First-principles data

LDA+SOC gives SnInCa (space group P6₃/mmc, no. 194) (P = 2 GPa) an average volume per atom of 24 Å^3/atom.
GGA-PBEsol gives yttrium orthoarsenate (space group I4₁/amd, no. 141) an average volume per atom of 11 Å^3/atom. Experimentally, it has a volume of 12.40 Å³/atom (diffraction).
r2SCAN+D4 gives silicon(IV) chloride (space group I4̄3m, no. 217) an average volume per atom of 33 Å^3/atom.
LDA gives digallium tetrabromide (space group C2/m, no. 12) (P = 6 GPa) an average volume per atom of 25 Å^3/atom.
rVV10 gives Ca₆SO₂Br₆ (space group P3̄1m, no. 162) an average volume per atom of 25 Å^3/atom.
r2SCAN+D3(BJ) gives ordered CuSn₀.₅Ge₀.₅O₃ (space group Pmm2, no. 25) an average volume per atom of 12 Å^3/atom.
mBEEF gives Ti2Ag (space group I4/mmm) (-2.25% uniaxial strain along [001]) an average volume per atom of 17 Å^3/atom.
SCAN+rVV10 gives BiHf₂As (space group R3̄m, no. 166) an average volume per atom of 22 Å^3/atom.